Calculated properties

Q: What does r2SCAN+D3(BJ)+SOC give for HgNZr2 (Cmcm)?
A: The formation energy is -1.24 eV per atom.

Task: estimate the PBEsol result for BaNaO6Zr2 (P4/mmm).
Answer: formation energy -2.88 eV per atom

Q: What does r2SCAN+SOC give for Al3AsBSb3 (R3m) (remark: doubtful: it includes the strain energy of another functional's geometry)?
A: The formation energy is -0.07 eV per atom.

Q: What does rev-vdW-DF2 give for AgPd8 (I4/mmm)?
A: The density of states within about 0.4 eV of the Fermi level is 1.623 states/eV per atom.

Q: What does DD-r2SCANH give for BrSSc (C2/m)?
A: The theoretical smallest direct gap is 4.620 eV.

Task: estimate the HISS result for MgRhZr2 (P4mm) (at 3 GPa).
Answer: lowest optical phonon at the zone centre (negative if imaginary) 135.1 cm⁻¹

Q: What does HSE12s give for Al5N2P2Sb (R3m) (+1.5% uniaxial strain along [11-20])?
A: The theoretical band gap is 0.00 eV.

Task: estimate the PET-OMat-S (machine-learned potential) result for V3Mo3Pd2 (R32).
Answer: bulk modulus 212 GPa

Q: What does AM05+SOC give for La2Rh (R-3m) (remark: doubtful: it includes the strain energy of another functional's geometry)?
A: The formation energy is -0.46 eV per atom.

Q: What does r²SCAN give for Li2MgSe4Ti (I-4)?
A: The formation energy is -1.35 eV per atom.

Q: What does r²SCAN give for ScZnZr (P4/nmm)?
A: The density of states within about 0.2 eV of the Fermi level is 0.892 states/eV per atom, the Drude plasma energy (mean over directions) is 3.121 eV, the Drude plasma energy (in the basal plane) is 3.466 eV, the Drude plasma energy (along c) is 2.281 eV, the resistivity times mean free path, ρλ (mean over directions) is 15.56 10⁻¹⁶ Ω m² and the resistivity times mean free path, ρλ (in the basal plane) is 12.58 10⁻¹⁶ Ω m².

Q: What does r²SCAN give for Li2Sr2Te5Th (C2/m)?
A: The density is 5.364 g/cm³, the mean distance to the nearest neighbour is 2.987 Å, the lattice constant a is 15.04 Å, the lattice constant b is 4.503 Å, the lattice constant c is 11.26 Å and the β of the conventional cell is 120.7 °.

Task: estimate the r²SCAN result for ordered Sn0.5Ge0.5MoO4 (Imm2) (remark: not the ground state).
Answer: volume 11.1 Å³ per atom

Task: estimate the MACE-MPA-0 (machine-learned potential) result for CaAg2GaS4 (I-42m) (remark: without LO-TO splitting).
Answer: highest zone-center phonon frequency 316 cm⁻¹

Q: What does MS1 give for HgILaO6 (P312)?
A: The formation energy is -1.32 eV per atom.

Task: estimate the PBEsol result for Cd3LaLuSc (I4/mmm) (on the lattice of LaLuScAg3).
Answer: density of states within about 0.4 eV of the Fermi level 0.946 states/eV per atom

Task: estimate the PET-MAD-S 1.6 (machine-learned potential) result for AgAu (Pmma).
Answer: formation energy -0.04 eV per atom
Measurements on Ag0.5Au0.5 (alloy, Fm-3m) find a formation enthalpy of -0.95 kcal/mol (solid solution).

Task: estimate the HSE12 result for inverse Heusler Mn2FeAl (F-43m) (remark: doubtful).
Answer: shear modulus (Hill average) 48.35 GPa, Young's modulus (Hill average) 120.6 GPa, elastic constant C11 101.4 GPa, elastic constant C12 68.59 GPa, elastic constant C44 95.88 GPa and Poisson's ratio (Hill average) 0.247

Q: What does PBEsol0 give for BaN2Se2Sr4 (C2/m) (on the lattice of BaSr4N2S2)?
A: The theoretical smallest direct gap is 2.441 eV.

Q: What does r²SCAN give for ordered Mg0.2Cd0.4Zn0.4Te (R3m)?
A: The mean electron effective mass is 0.12 electron masses.

Q: What does r²SCAN give for zircon-type O4SiZr (+3% biaxial strain in the (110) plane)?
A: The volume is 11.2 Å³ per atom.
Measurements on unstrained O4SiZr (I41/amd) find a volume of 10.90 Å³/atom (diffraction).

Q: What does PBEsol give for Al3Ti2Zn (Cmmm)?
A: The formation energy is -0.41 eV per atom.

Task: estimate the r2SCAN+SOC result for AgCuGeTe4Zn (I-4) (+0.75% biaxial strain in the (001) plane).
Answer: theoretical band gap 0.00 eV

Q: What does SCAN give for ScPo (P63/mmc) (remark: doubtful)?
A: The mean Fermi velocity is 2.514 10⁵ m/s.